## monoclinic Al3MoO6 (P21/m, #11)
r²SCAN+U results
largest atomic moment: 1.66 μB
magnetisation: 0.00 T
lead of parallel spins over the best other order: -183 meV per magnetic atom

## tetragonal CoNi2Zn (P4/mmm, #123)
DFT (r2SCAN) results
largest atomic moment: 2.04 μB
magnetisation: 0.72 T
size of the spin polarisation at Fermi level: 37 %
lead of parallel spins over the best other order: 36 meV per magnetic atom

## orthorhombic dimolybdenum trioxide (Pbca, #61)
r²SCAN+U results
largest atomic moment: 1.71 μB
magnetisation: 0.00 T

## monoclinic Ni(BF4)F (C2/c, #15)
r²SCAN+U results
largest atomic moment: 1.73 μB
magnetisation: 0.00 T
lead of parallel spins over the best other order: -7 meV per magnetic atom

## A15-type V3Ge
DFT (r2SCAN) results
remark: the magnetic order is undecided
largest atomic moment: 0.12 μB
magnetisation: 0.11 T
size of the spin polarisation at Fermi level: 33 %
lead of parallel spins over the best other order: 1 meV per magnetic atom

## tetragonal CaCo3As8O16 (P-4b2, #117)
r²SCAN+U results
largest atomic moment: 2.61 μB
magnetisation: 0.00 T
lead of parallel spins over the best other order: -4 meV per magnetic atom

## orthorhombic thallium iridate (Imma, #74)
DFT (r2SCAN) results
remark: the magnetic order is undecided
largest atomic moment: 0.52 μB
magnetisation: 0.16 T
size of the spin polarisation at Fermi level: 48 %
lead of parallel spins over the best other order: 2 meV per magnetic atom

## monoclinic Rh2FeGa (P21, #4)
DFT (r2SCAN) results
largest atomic moment: 3.39 μB
magnetisation: 0.91 T
size of the spin polarisation at Fermi level: 29 %
lead of parallel spins over the best other order: 23 meV per magnetic atom

## orthorhombic Mn2ThU7N16 (Amm2, #38)
DFT (r2SCAN) results
largest atomic moment: 2.51 μB
magnetisation: 0.07 T
lead of parallel spins over the best other order: -142 meV per magnetic atom

## orthorhombic GdTiO3 (Pnma, #62)
hybrid DFT (HSE06) results
largest atomic moment: 6.86 μB
magnetisation: 1.19 T
lead of parallel spins over the best other order: -15 meV per magnetic atom
measured: saturation moment per atom 1.2 μB (single crystal, magnetometry)

## Ni5Pd2 (Ibam)
DFT (r2SCAN) results
largest atomic moment: 0.90 μB
magnetisation: 0.62 T
size of the spin polarisation at Fermi level: 75 %
lead of parallel spins over the best other order: 51 meV per magnetic atom

## cubic manganous fluoride (Fm-3m, #225)
r²SCAN+U results
largest atomic moment: 4.40 μB
magnetisation: 0.00 T
lead of parallel spins over the best other order: -7 meV per magnetic atom
measured: MnF2 (rutile, P42/mnm): ordered moment 5 μB (for Mn)

## monoclinic Ba2CeN2 (C2/m, #12)
r²SCAN+rVV10 results
largest atomic moment: 0.57 μB
lead of parallel spins over the best other order: -19 meV per magnetic atom

## YNb4S8 (P63/mmc)
DFT (r2SCAN) results
remark: the magnetic order is undecided
largest atomic moment: 0.08 μB
magnetisation: 0.02 T
size of the spin polarisation at Fermi level: 22 %
lead of parallel spins over the best other order: 1 meV per magnetic atom

## tetragonal Zr3Co34Ga33 (P4/m, #83)
DFT (r2SCAN) results
largest atomic moment: 0.95 μB
magnetisation: 0.00 T
size of the spin polarisation at Fermi level: 0.00 %
lead of parallel spins over the best other order: -24 meV per magnetic atom

## monoclinic RuTaO5 (P2/c, #13)
DFT (r2SCAN) results
largest atomic moment: 1.06 μB
magnetisation: 0.00 T
lead of parallel spins over the best other order: -165 meV per magnetic atom

## rhombohedral Co3IrPd4 (R-3m, #166)
DFT (r2SCAN) results
remark: the magnetic order is undecided
largest atomic moment: 2.19 μB
magnetisation: 0.92 T
size of the spin polarisation at Fermi level: 62 %
lead of parallel spins over the best other order: 3 meV per magnetic atom

## SrMn15TeS15 (R3m)
hybrid DFT (HSE06) results
largest atomic moment: 4.45 μB
magnetisation: 0.10 T
lead of parallel spins over the best other order: -60 meV per magnetic atom

## orthorhombic MnGeO4 (Cmmm, #65)
DFT (r2SCAN) results
largest atomic moment: 2.46 μB
magnetisation: 0.00 T
lead of parallel spins over the best other order: -11 meV per magnetic atom

## monoclinic Ti4VN5 (C2/m, #12)
DFT (r2SCAN) results
largest atomic moment: 1.36 μB
magnetisation: 0.00 T
size of the spin polarisation at Fermi level: 0.00 %
lead of parallel spins over the best other order: -49 meV per magnetic atom

## monoclinic Co16Al15B (P2/c, #13)
DFT (r2SCAN) results
largest atomic moment: 0.73 μB
magnetisation: 0.00 T
size of the spin polarisation at Fermi level: 0.00 %

## tetragonal Sr5Si3F (I4/mcm, #140)
DFT (r2SCAN) results
largest atomic moment: 0.09 μB
magnetisation: 0.04 T
size of the spin polarisation at Fermi level: 67 %
lead of parallel spins over the best other order: 9 meV per magnetic atom

## hexagonal Tb3NiAlO7 (P63, #173)
r²SCAN+U results
remark: 4f moments left out; the magnetic order is undecided
largest atomic moment: 1.62 μB
magnetisation: 0.16 T
lead of parallel spins over the best other order: 0.0 meV per magnetic atom

## tetragonal Nb5Pd4Au6 (P42/n, #86)
DFT (r2SCAN) results
largest atomic moment: 0.54 μB
magnetisation: 0.00 T
size of the spin polarisation at Fermi level: 0.00 %
lead of parallel spins over the best other order: -14 meV per magnetic atom

## hexagonal Zn3CoMn3O7 (P63, #173)
DFT (r2SCAN) results
largest atomic moment: 3.92 μB
magnetisation: 0.00 T
lead of parallel spins over the best other order: -129 meV per magnetic atom

## monoclinic copper divanadate (C2, #5)
r²SCAN+U+rVV10 results
remark: the magnetic order is undecided
largest atomic moment: 0.72 μB
magnetisation: 0.00 T
lead of parallel spins over the best other order: 0.0 meV per magnetic atom
measured: Cu2V2O7 (Fdd2): ordered moment 0.84 μB (for Cu, 5 K, neutron powder diffraction)

## rhombohedral AgOsO3 (R-3c, #167)
DFT (r2SCAN) results
largest atomic moment: 1.02 μB
magnetisation: 0.00 T
lead of parallel spins over the best other order: -181 meV per magnetic atom

## rhombohedral SrTbIr4 (R-3m, #166)
DFT (r2SCAN) results
remark: 4f moments left out
largest atomic moment: 0.18 μB
magnetisation: 0.04 T
size of the spin polarisation at Fermi level: 19 %
lead of parallel spins over the best other order: 4 meV per magnetic atom

## antiperovskite manganese nickel nitride (Pm-3m, #221)
DFT (r2SCAN) results
largest atomic moment: 3.08 μB
magnetisation: 0.00 T
size of the spin polarisation at Fermi level: 0.00 %
lead of parallel spins over the best other order: -42 meV per magnetic atom

## orthorhombic W8CoAl (Cmmm, #65)
DFT (r2SCAN) results
largest atomic moment: 1.38 μB
magnetisation: 0.00 T
size of the spin polarisation at Fermi level: 0.00 %
lead of parallel spins over the best other order: -39 meV per magnetic atom

## orthorhombic Fe2Ge (Pbcm, #57)
DFT (r2SCAN) results
largest atomic moment: 2.79 μB
magnetisation: 1.53 T
size of the spin polarisation at Fermi level: 58 %
lead of parallel spins over the best other order: 26 meV per magnetic atom

## orthorhombic ScHfC (Pnma, #62)
DFT (r2SCAN) results
largest atomic moment: 0.16 μB
magnetisation: 0.16 T
size of the spin polarisation at Fermi level: 11 %